Calculations on SrAuSi3 in I4mm with HSE06+D3 yield a formation enthalpy of -0.43 eV/atom.

Calculations on defect chalcopyrite ZnGa2S4 in I-4 with MS2 yield a formation enthalpy of -0.77 eV/atom.

With optB86b-vdW, we obtain for olivine Cd2GeO4 a formation enthalpy of -1.49 eV/atom.

With MACE-MPA-0 (a learned potential that was trained on PBE), at its own relaxed structure and not DFT's, we obtain for L10 FePt a formation enthalpy of -0.23 eV/atom. Experiment gives it a formation enthalpy of -45.9 kJ/mol (give or take 0.02).

Calculations on alpha-KNO3 with r2SCAN+D4 yield a formation enthalpy of -1.09 eV/atom. As measured, it has a formation enthalpy of -494.5 kJ/mol (niter, 298 K).

With PBE, we obtain for stannite-type Cu2ZnGeSe4 a formation enthalpy of -0.36 eV/atom.

With RPBE, we obtain for YAB (YAl3(BO3)4) a formation enthalpy of -2.64 eV/atom.

Calculations on B1 YS with LAK yield a formation enthalpy of -2.12 eV/atom.

With HSEsol, we obtain for orthorhombic PtSi a formation enthalpy of -0.82 eV/atom. Experiment gives it a formation enthalpy of -120 kJ/mol (298.15 K).

With PET-MAD (a learned potential that was trained on r2SCAN), at its own relaxed structure and not DFT's, we obtain for tetragonal BaC2 in I4/mmm a formation enthalpy of -0.11 eV/atom. Experimentally, it has a formation enthalpy of -17.7 kcal/mol (298 K).

With PET-OMATPES (a learned potential that was trained on r2SCAN), at its own relaxed structure and not DFT's, we obtain for CsCl-type LaAg in Pm-3m a formation enthalpy of -0.28 eV/atom.

Calculations on cubic SiP2 with PBE+D3 yield a formation enthalpy of -0.23 eV/atom.